At the HSE06 level, Sc2Ag2Cu2MgIn [P-4m2] (on the lattice of Sc2Ag2Cu2InGa) shows a compression modulus of 103 GPa. According to PBEsol, Hf4BC3 [Pm-3m] has a compression modulus of 235 GPa. At the r2SCAN level, Rb3SiTe3 [C2/m] shows a compression modulus of 15 GPa. According to PET-OMat-S (machine-learned potential), In3S4 [P-43m] has a compression modulus of 26 GPa. At the r2SCAN level, MnRuP [P-62m] (remark: not the ground state) shows a compression modulus of 196 GPa. As measured, it has a bulk modulus of 158 GPa (hexagonal Fe2P-type, powder, 300 K, high-pressure synchrotron XRD). According to r2SCAN, Cs4KCuO2Te [P4/mmm] (on the lattice of Cs4KCuO2Se) has a compression modulus of 25 GPa. At the PET-OMat-S (machine-learned potential) level, UPd2Sn3 [P6/mmm] (remark: not the ground state) shows a compression modulus of 81 GPa. At the r2SCAN level, GaS (gallium(II) sulfide) [Fm-3m] shows a compression modulus of 78 GPa. Experimentally, GaS (P63/mmc) has a bulk modulus of 37 GPa. According to PET-OMat-S (machine-learned potential), Co2Ni3 [Immm] has a compression modulus of 191 GPa. According to PET-OMat-S+D3(BJ) (machine-learned potential), Cd2SnGeP4 [P1] has a compression modulus of 64 GPa. At the PET-OMat-S (machine-learned potential) level, MnCoGa [I4mm] shows a compression modulus of 132 GPa. At the LDA level, L12 HfIr3 (at 2 GPa) shows a compression modulus of 333 GPa. In the lab, HfIr3 (Pm-3m) at ambient pressure shows a bulk modulus of 297.9 GPa (sound velocity). According to PET-MAD-S 1.6 (machine-learned potential), Sr2ZrTiN4 [P4mm] has a compression modulus of 116 GPa. According to GFN1-xTB (tight binding), BAl4P4As [I-4] has a compression modulus of 80 GPa. According to MACE-MPA-0 (machine-learned potential), CrRh2Pb [I4/mmm] has a compression modulus of 144 GPa. According to SevenNet-l3i5 (machine-learned potential), Li2ZnGeS4 [I-42m] has a compression modulus of 44 GPa.